Simulation summary

Calculations on InGeI2Br (Cm) with GGA-PBEsol yield an atomic volume of 34.2 A^3/atom. In the lab, unstrained TiC (Fm-3m) shows a volume of 10.13 Å³/atom (diffraction). With TM, we obtain for rock-salt TiC (+1.5% uniaxial strain along [001]) an atomic volume of 10.2 A^3/atom.